Simulation summary

PET-MAD-S 1.6 (machine-learned potential) run on K5Ba2Sb3 [I4/mmm] finished: volume = 44 Å³/atom
PET-OMAD-S (machine-learned potential) run on TaNbN2 [P-6m2] finished: volume = 11 Å³/atom
MACE-MPA-0 (machine-learned potential) run on Co4Cu7Si [P-43m] finished: volume = 14 Å³/atom
DFT-PBEsol run on Pd5PtGe3 [Amm2] finished: volume = 15 Å³/atom
DFT-PBE run on LiBC5 [Amm2] finished: volume = 9 Å³/atom
PBE+D3 run on GaAl2P3 [Imm2] finished: volume = 21 Å³/atom
SevenNet-0 (machine-learned potential) run on Ga2ScInN4 [Pmmm] finished: volume = 11 Å³/atom
DFT-PBE run on Li4AgAuF10 [Amm2] finished: volume = 15 Å³/atom
PET-OMat-S (machine-learned potential) run on ordered PbSi1.25Ge0.75 [P3m1] finished: volume = 28 Å³/atom
MACE-MPA-0 (machine-learned potential) run on ordered Ag3In0.5Ga0.5 [P4/mmm] finished: volume = 18 Å³/atom
MACE-MPA-0 (machine-learned potential) run on Mg2CdZn3O6 [Pmmm] finished: volume = 11 Å³/atom
MACE-MPA-0+D3(BJ) (machine-learned potential) run on Sb2Se2Te [R-3m] finished: volume = 28 Å³/atom [measured: Sb2Se2Te (R3m): volume = 28.79 Å³/atom (diffraction)]